Compound & Space group & Case & experiment & Method & Remark & Result \\
\hline
AgPbAsS$_3$ & P2$_1$/c & (001) surface plane, 10.8 Å slab & - & hybrid DFT (HSE06) & - & surface energy 0.2 J/m² \\
Sn$_2$SbTeSe$_3$ & C2 & - & - & SevenNet-0 (machine-learned potential) & - & transverse speed of sound in a polycrystal 1.194 km/s; elastic Debye temperature 127.1 K \\
Y8GeSe3S3 & R-3m & neutral Y vacancy (5-fold site), 30-atom cell & - & DFT (r2SCAN) & - & density of states within about 0.4 eV of the Fermi level 0.393 states/eV per atom \\
BaFeAl$_3$ & Pm$\bar{3}$m & neutral carbon in an interstitial position, 35-atom supercell & - & DFT (PBEsol) & - & density of states within about 0.4 eV of the Fermi level 0.356 states/eV per atom \\
SnSi$_7$C$_8$ & Fmm2 & phosphorus dopant on a silicon site (site 1 of 3), site fraction 1/14 & - & DFT (r2SCAN) & - & lattice constant a 6.278 Å; lattice constant b 12.54 Å; lattice constant c 8.821 Å; mean distance from the doped site to its 4 nearest neighbours 1.822 Å; change in volume per atom -0.731 % \\
AgSnBi & R-3m & neutral Ag-on-Sn antisite, 24-atom cell, from the pure elements & - & PET-MAD-S 1.6 (machine-learned potential) & - & defect formation energy 0.7 eV \\
cubic Y$_2$O$_3$ & Ia$\bar{3}$ & - & formation enthalpy -1908.5 kJ/mol & DFT (PBEsol) & - & energy of formation -3.7 eV per atom \\
Ca2In4O7N & P1 & far pair & - & PBE0 & doubtful & theoretical widest gap near the Fermi level 2.376 eV \\
Mn$_2$FeAl$_3$ & P4/mmm & lead dopant on an aluminum site (13-fold site), site fraction 1/12 & - & DFT (PBEsol) & - & substitution energy 2.9 eV \\
Ga4Al4P7As & R3m & neutral Ga vacancy (site 3 of 4), 48-atom cell & - & DFT (r2SCAN) & doubtful & theoretical widest gap near the Fermi level 1.125 eV \\
ScTe & Fm$\bar{3}$m & - & ScTe (P63/mmc): volume 24.71 Å³/atom (293 K, diffraction) & DFT (PBEsol) & - & volume 24 Å³ per atom \\
Ir$_3$Pt & P4/mmm & (110) surface plane, 9.6 Å slab & - & DFT (PBEsol) & - & density of states within about 0.2 eV of the Fermi level 1.248 states/eV per atom \\